[WC] InNi2Zr (P63/mmc): density of states within about 0.2 eV of the Fermi energy = 0.671 states/eV per atom
[DFT (r2SCAN)] Ba2H3Br (P-3m1), [11-20]–[1-100] shear strain: +1.5% (remark: without LO-TO splitting): highest Γ-point phonon frequency = 906 cm⁻¹
[DFT (PBEsol)] B7N6Sb (R3m): density of states within about 0.4 eV of the Fermi energy = 0.066 states/eV per atom
[HSE12] MgTe (magnesium telluride) (R-3m): computed bandgap energy = 3.04 eV; vs measured: MgTe (F-43m): band gap = 3.67 eV (2 K)
[DFT (LDA)] WV4Ta (F-43m): density of states within about 0.2 eV of the Fermi energy = 0.411 states/eV per atom
[r²SCAN-L] CuPt2As (Fm-3m): atomic volume = 15.1 Å^3/atom
[DFT (r2SCAN)] InLi2BS4 (I-4): calculated density = 2.953 g/cm3, average nearest-neighbor distance ⟨d_NN⟩ = 2.137 Å, a = 5.530 Å, c = 9.846 Å, average of the 4 shortest interatomic distances from the In site = 2.474 Å
[DFT (r2SCAN)] NaMnO2 (P2/c): magnetization M = 0.00 μB per atom
[DFT (PBEsol)] AuLiTe (P63mc): atomic volume = 21.7 Å^3/atom
[AM05] AlZr3C2N2 (P3m1), same cell size and shape as Nb3AlC2N2: density of states within about 0.2 eV of the Fermi energy = 0.454 states/eV per atom
[hybrid DFT (HSE06)] Pb4Mg3S7 (R-3m), uniaxially strained by +0.75% along [0001]: computed bandgap energy = 0.38 eV
[MACE-MPA-0 (machine-learned potential)] PdLuBa2O6 (Fm-3m) (remark: without LO-TO splitting): highest Γ-point phonon frequency = 622 cm⁻¹
[RPA@r²SCAN] PtTiCa2O6 (I4/m): ΔH_f = -2.50 eV per atom
[DFT (PBEsol)] NbNi2 (Fd-3m): computed bandgap energy = 0.00 eV
[hybrid DFT (HSE06)] RbLi2F3 (Immm): computed bandgap energy = 9.29 eV
[DFT (r2SCAN)] GaZn2CuTe4 (I-42m), biaxially strained by -1.6% in the (100) plane: atomic volume = 27.5 Å^3/atom
[PET-OMat-S (machine-learned potential)] AuNbTiSc (P4mm) (remark: without LO-TO splitting): highest Γ-point phonon frequency = 240 cm⁻¹
[DFT (PBEsol)] Tl4H2SeSBr2 (Pm): effective mass of electrons = 0.27 m_e
[PET-OMat-S (machine-learned potential)] TiCuPtAl (F-43m): VRH shear modulus G = 38.54 GPa, VRH Young's modulus = 107.0 GPa, elastic tensor component C11 = 248.2 GPa, elastic tensor component C12 = 78.52 GPa, elastic tensor component C13 = 153.5 GPa, elastic tensor component C33 = 174.3 GPa
[DFT (r2SCAN)] BaPd4O8 (R-3m) (remark: doubtful): c = 18.74 Å
[DFT (r2SCAN)] IrCa2H5 (I4mm): min. optical phonon freq. at Γ (imag. as negative) = 152.8 cm⁻¹
[r²SCAN+D3(BJ)] Cd2SrRb2S4 (C2/m), biaxially strained by +1% in the (001) plane: ΔE vs. the undeformed cell = 1.210 meV per atom, mean in-plane stress σ_∥ (positive = tensile) = 0.675 GPa
[hybrid DFT (HSE06)] Hg2CdTe3 (I-4m2): computed minimum direct band gap = 0.374 eV
[DFT (r2SCAN)] Sb3AlPAs3 (R3m) (remark: doubtful: it relaxed to a cell whose proportions differ from the given one's by over 8%): mean clamped-ion dielectric constant = 10.48, directionally averaged long-wavelength refractive index = 3.237